At the HSE06 hybrid DFT level, PbGe3 (P-4m2) (on the lattice of SnGe3) shows a theoretical bandgap energy of 0.00 eV.

According to r²SCAN0, K<sub>2</sub>BaMo<sub>2</sub>O<sub>8</sub> (R-3m) (+2% uniaxial strain along [1-100], other dimensions held) has a theoretical bandgap energy of 7.06 eV.

At the PBE0 level, ordered HgSi<sub>0.5</sub>Ge<sub>0.5</sub>P<sub>0.5</sub>As<sub>1.5</sub> (P1) shows a theoretical bandgap energy of 0.95 eV.

According to GGA-PBEsol, ScAl<sub>2</sub>N<sub>3</sub> (I-4m2) (-2.25% uniaxial strain along [100]) has a theoretical bandgap energy of 2.26 eV.

According to HSE12, RuRhPtAl<sub>3</sub> (Amm2) (-1.5% biaxial strain in the (001) plane) has a theoretical bandgap energy of 0.00 eV.

According to r2SCAN meta-GGA, Nb<sub>4</sub>ZnAlC<sub>2</sub> (P-6m2) has a theoretical bandgap energy of 0.00 eV.

According to ωB97X, FrYSe<sub>2</sub> (R-3m) has a theoretical bandgap energy of 7.05 eV.

At the HSE06 hybrid DFT level, AgAuIn<sub>4</sub> (P4/mmm) shows a theoretical bandgap energy of 0.00 eV.

At the PBEsol+SOC level, MgHfZn<sub>6</sub> (P4/mmm) shows a theoretical bandgap energy of 0.00 eV.

At the HSE06 hybrid DFT level, CaScNi<sub>2</sub>Ga<sub>2</sub> (P-3m1) shows a theoretical bandgap energy of 0.00 eV.

At the HISS level, Cd3Al3SbAs2Se3 (Cm) shows a theoretical bandgap energy of 2.15 eV.

According to OFR2, Cs<sub>2</sub>NaInH<sub>6</sub> (Fm-3m) (at 4.5 GPa) has a theoretical bandgap energy of 1.76 eV.

At the r²SCAN0 level, LuBrI<sub>2</sub> (P2<sub>1</sub>/m) (+1.5% biaxial strain in the (010) plane) shows a theoretical bandgap energy of 4.42 eV.

At the HSE06 hybrid DFT level, CsKSb2SSe3 (P1) (-2.25% biaxial strain in the (001) plane, other dimensions held) shows a theoretical bandgap energy of 2.25 eV.

At the DD-r²SCANH level, LiPbF<sub>3</sub> (R3m) shows a theoretical bandgap energy of 6.92 eV.

According to HSE12, ordered Ge<sub>0.75</sub>Si<sub>0.25</sub> (R3m) (+1% biaxial strain in the (0001) plane) has a theoretical bandgap energy of 1.12 eV.

At the r2SCAN meta-GGA level, HfS (I41md) (-1% biaxial strain in the (001) plane) (remark: doubtful: the gap is so narrow that the bands may be crossed or inverted) shows a theoretical bandgap energy of 0.09 eV.

According to GGA-PBEsol, Zn6HfO8 (Fm-3m) has a theoretical bandgap energy of 1.16 eV.

At the HSE12s level, A15 V<sub>3</sub>Ge (Pm-3n) (-1.5% uniaxial strain along [001], other dimensions held) shows a theoretical bandgap energy of 0.00 eV. When unstrained V3Ge (Pm-3n) is measured, the band gap is 0 eV (a metal, no gap).

At the DD-r²SCANH level, MgZnCs₂I₂Br₄ (I4/mmm) shows a theoretical bandgap energy of 3.52 eV.

According to r2SCAN meta-GGA, Pt<sub>3</sub>Al (Fm-3m) has a theoretical bandgap energy of 0.00 eV.

According to HSE06 hybrid DFT, NaInSe<sub>2</sub> (P-3m1) has a theoretical bandgap energy of 1.94 eV.

At the GGA-PBEsol level, magnesium metavanadate (C2/m) (-0.8% biaxial strain in the (010) plane) shows a theoretical bandgap energy of 2.57 eV.

At the RS-DDH level, ordered CuGa<sub>0.5</sub>Al<sub>0.5</sub>Se<sub>1.5</sub>S<sub>0.5</sub> (P1) shows a theoretical bandgap energy of 1.86 eV.

According to HSE06 hybrid DFT, fluorite calcium fluoride (-0.75% uniaxial strain along [111]) has a theoretical bandgap energy of 9.42 eV. In the lab, unstrained CaF2 (Fm-3m) shows a band gap of 12.0 eV (298 K).

At the DSH level, aluminum nitride (F-43m) (+1.5% biaxial strain in the (001) plane) shows a theoretical bandgap energy of 5.22 eV. When unstrained AlN (zincblende, F-43m) is measured, the band gap is 5.4 eV (298 K).

At the HISS level, ordered BaSe<sub>0.25</sub>Te<sub>0.75</sub> (Cmmm) (on the lattice of Pb4SeTe3) shows a theoretical bandgap energy of 1.86 eV.

According to HSE06 hybrid DFT, Mg<sub>2</sub>V<sub>3</sub>O<sub>8</sub> (P6<sub>3</sub>mc) (remark: doubtful: the cells may differ in a second way, such as a distortion that only some of them made, so their differences needn't come from the stated change) has a theoretical bandgap energy of 2.41 eV.

According to GGA-PBEsol, ordered Ba<sub>1.5</sub>Sr<sub>0.5</sub>HfSe<sub>3</sub>S (C2) has a theoretical bandgap energy of 2.44 eV.

At the HSE06 hybrid DFT level, ordered Cs<sub>0.5</sub>K<sub>0.5</sub>Br (R-3m) (at 1 GPa) shows a theoretical bandgap energy of 5.58 eV.

According to HSE06 hybrid DFT, Rb4ClBr3 (Pm-3m) has a theoretical bandgap energy of 5.55 eV.

At the HSE06 hybrid DFT level, theta-aluminum oxide (at 3 GPa) shows a theoretical bandgap energy of 6.71 eV. In experiments on Al2O3 (θ, C2/m) at ambient pressure, the band gap is 7.4 eV.